Calculated properties

OFR2 predicts that Ti3NbAl2C2 in P3m1 has a mean atomic volume of 13.9 Å^3/atom.

r2SCAN+D3(BJ) gives zirconium tungstate in P-3m1 (remark: doubtful) a hole effective mass (harmonic mean over directions) of 3.386 m_e.

PBEsol predicts that Mg5Zn2O7 in I4/mmm (under 10 GPa pressure) has a mean atomic volume of 9.0 Å^3/atom.

r2SCAN predicts that KAuO2 in Cmcm (+1.5% biaxial strain in the (001) plane) has an energy relative to the unstrained structure of 1.784 meV per atom and a mean biaxial stress (tension positive) of 0.969 GPa.

In the lab, CaCl2 (Pnnm) shows a formation enthalpy of -795.1 kJ/mol (298 K, Kubaschewski thermochemical tables). PBEsol predicts that alpha-PbO2-type calcium chloride has an E_form of -2.45 eV atom⁻¹.

PBEsol gives ordered Cs0.25K0.25Rb0.5MgP in I4mm (ε_biax = -1% in the (100) plane) an ε_s of 11.4.

When Mn4N (Pm-3m) at ambient pressure is measured, the volume is 11.57 Å³/atom (diffraction). mBEEF gives antiperovskite Mn4N in Pm-3m (at 12 GPa) a mean atomic volume of 11.6 Å^3/atom.

r2SCAN predicts that InAl4PAs4 in R3m (+3% biaxial strain in the (0001) plane, other dimensions held) has an energy relative to the unstrained structure of 22.47 meV per atom and a mean biaxial stress (tension positive) of 4.817 GPa.

rMS-RPBEl gives CsGaPH in P3m1 a mean atomic volume of 24.3 Å^3/atom.

HSE06 predicts that SrCo2Sn2 in I4/mmm has a frequency of the lowest Γ-point optical mode (negative values denote imaginary frequencies) of 104.5 1/cm.

MACE-MPA-0 (machine-learned potential) gives BaPdSnSi2 in I4mm (remark: without LO-TO splitting) a highest phonon wavenumber at q = 0 (without LO–TO splitting) of 260 1/cm.

PBEsol predicts that Mg3Zn3S2TeSe3 in Cm (remark: doubtful) has a direction-averaged optical dielectric constant of 5.942 and a directionally averaged long-wavelength refractive index of 2.438.

In experiments on unstrained As2Se3 (phase not stated), the smallest direct gap is 2.2 eV (single crystal, optical absorption and photoconduction). PBE0 predicts that As2Se3 in C2/m (-1.5% uniaxial strain along [010]) has a computed smallest direct gap of 1.728 eV.

PBEsol gives Y2Cu3In in Cm a bulk modulus B of 88 GPa.

PET-OMat-S (machine-learned potential) predicts that RbScGeBr6 in P312 has a frequency of the lowest Γ-point optical mode (negative values denote imaginary frequencies) of 23.12 1/cm.

PBEsol predicts that Sn3C in R-3m has a calculated density of 6.811 g/cm^3, a mean nearest-neighbour distance of 2.398 angstrom, an a of 3.467 angstrom, a c-axis length of 51.72 angstrom and an average Sn-site bond length (first coordination sphere) of 2.708 angstrom.